GW (G0W0 from r2SCAN) predicts that corundum-type Ga2O3 has a computed bandgap of 5.24 eV. When it is measured, the band gap is 5.1 eV (α, corundum). HSE06 predicts that Y3VO6 in Cmc21 has a computed bandgap of 3.06 eV. HSE06 gives As2OSr4 in #139 a computed bandgap of 1.84 eV. r2SCAN gives GeNa2O3 in #36 a computed bandgap of 3.78 eV. G0W0 with spin-orbit coupling gives O3PdSe in #11 a computed bandgap of 2.68 eV. In experiments on O3PdSe (P21/m), the optical gap is 2.71 eV (nanostructure, 2 layers, UV-vis absorption). DD-r2SCANH with spin-orbit coupling predicts that F5SrTl in #15 has a computed bandgap of 7.25 eV. PBEsol predicts that CoTc3 in #194 has a computed bandgap of 0.00 eV. r2SCAN+rVV10 gives ClCrTe in #59 a computed bandgap of 0.00 eV. r2SCAN0 gives Ga2O6Sr3 in #139 a computed bandgap of 4.02 eV. r2SCAN predicts that NV8 in #136 has a computed bandgap of 0.00 eV. HSE06 gives B1 IK a computed bandgap of 5.03 eV. In the lab, it shows a band gap of 6.2 eV (rocksalt). r2SCAN predicts that AuBaNSr in #63 has a computed bandgap of 0.19 eV. HSE06 predicts that Li3Ni4SbO8 in C2/m has a computed bandgap of 3.39 eV. rev-vdW-DF2 predicts that LuCuSb2 in P4/nmm has a computed bandgap of 0.00 eV. HSE06 predicts that O7ScSi2Y in #5 has a computed bandgap of 6.68 eV. HSE06 gives Sc3InS6 in I41/amd a computed bandgap of 1.83 eV. r2SCAN gives Ca2H4Ru in #63 a computed bandgap of 0.82 eV. r2SCANh gives MgMo2O4 in Fd-3m a computed bandgap of 2.49 eV. HSE06 gives La2MgSnO6 in P21/c a computed bandgap of 5.81 eV. GW (G0W0 from r2SCAN) predicts that perovskite NdO3Sc (remark: 4f levels left out) has a computed bandgap of 6.89 eV. In experiments on NdO3Sc (Pnma), the optical gap is 5.52 eV (extrapolated as a direct edge, at an unstated temperature, by spectroscopic ellipsometry, on a film). HSE06 predicts that C2F4O6S4 in #14 has a computed bandgap of 4.60 eV. HSE06 gives SrMg2N2 in P-3m1 a computed bandgap of 2.91 eV. G0W0 with spin-orbit coupling gives ordered InAs0.5P0.5 in #115 a computed bandgap of 0.83 eV. HSE06 gives Rb2TeSe4 in C2/m a computed bandgap of 1.67 eV.